First-principles data

Q: What does B3LYP give for Mg2Pb2ZnSe5 in #44?
A: The calculated smallest direct gap is 2.338 eV.

Task: estimate the TASK result for ordered Rb0.5Li1.5S in #12 ((100) plane strained biaxially by +1.5%).
Answer: calculated smallest direct gap 5.639 eV

Task: estimate the evGW0@r²SCAN result for Ba2SiO2S2 in #11.
Answer: calculated smallest direct gap 5.221 eV

Q: What does HSE06 give for Al5P2As3 in I-4m2?
A: The calculated smallest direct gap is 2.240 eV.

Task: estimate the ωB97X result for AuAgCl6 in P312 (at 0.5 GPa) (remark: doubtful).
Answer: calculated smallest direct gap 5.622 eV

Task: estimate the LAK result for elpasolite K2LiAlH6.
Answer: calculated smallest direct gap 3.801 eV

Task: estimate the r2SCAN result for Cd4HgSe2Te3 in R3m (+1.2% uniaxial strain along [11-20]).
Answer: calculated smallest direct gap 0.291 eV

Task: estimate the GW (G0W0 from PBEsol) result for InGaSSe in #31 ((001) plane strained biaxially by -1%).
Answer: calculated smallest direct gap 2.373 eV

Task: estimate the HSE06+D3 result for Ga4S4TeSe in Cm.
Answer: calculated smallest direct gap 1.145 eV

In the lab, NaNbO3 (Pbcm) shows a smallest direct gap of 4.45 eV (295 K, spectroscopic ellipsometry).
Q: What does r²SCANh give for NaNbO3 in P4mm?
A: The calculated smallest direct gap is 3.907 eV.

Q: What does N12 give for WSe3O12 in #5 (uniaxially strained by -1% along [001])?
A: The calculated smallest direct gap is 0.334 eV.

Q: What does HSE06 give for ScBiS3 in #161 ((0001) plane strained biaxially by +1%)?
A: The calculated smallest direct gap is 2.567 eV, the energy relative to the unstrained cell is 1.310 meV/atom and the mean in-plane stress, positive in tension is 0.994 GPa.

Task: estimate the HSE06 result for Sn4Ge4SeSTe6 in #2.
Answer: calculated smallest direct gap 0.434 eV

When In2O3 (Ia-3) is measured, the optical gap is 3.7 eV.
Task: estimate the HSE06 result for In2O3 in #63.
Answer: calculated smallest direct gap 2.052 eV

Q: What does HSE06+D3 give for Sc4SeSTe4 in #6?
A: The calculated smallest direct gap is 1.440 eV and the hole mass (harmonic mean over directions) is 0.278 m_e.

Task: estimate the r2SCAN result for TlNbO4 in #13.
Answer: calculated smallest direct gap 2.731 eV

Task: estimate the r²SCANh result for Cu2HgSiS4 in #121 (under an applied pressure of 2 GPa).
Answer: calculated smallest direct gap 1.490 eV

Q: What does HSE06 give for Zn4SSePo2 in #121 (uniaxially strained by +1% along [110])?
A: The calculated smallest direct gap is 0.932 eV.

Task: estimate the HSEsol result for TiSOCl6 in #2 (under an applied pressure of 2 GPa).
Answer: calculated smallest direct gap 3.534 eV

Task: estimate the HSE06+D3(BJ) result for ZrMo2O8 in #12 (uniaxial [001] strain of +1.6%, laterally clamped).
Answer: calculated smallest direct gap 4.452 eV

Task: estimate the rMS-RPBEl result for CuAgIn2S3Te in #8 (remark: doubtful: the gap is so narrow that the bands may be crossed or inverted).
Answer: calculated smallest direct gap 0.121 eV

Task: estimate the PBEsol result for Zn2CdSe3 in Cmc21.
Answer: calculated smallest direct gap 0.960 eV

Q: What does HSE06 give for Mg3CdZn3O7 in R3m (+2.4% biaxial strain in the (0001) plane)?
A: The calculated smallest direct gap is 2.163 eV.

Task: estimate the evGW0@r²SCAN result for C34H44 in #2 (under an applied pressure of 4.5 GPa).
Answer: calculated smallest direct gap 2.887 eV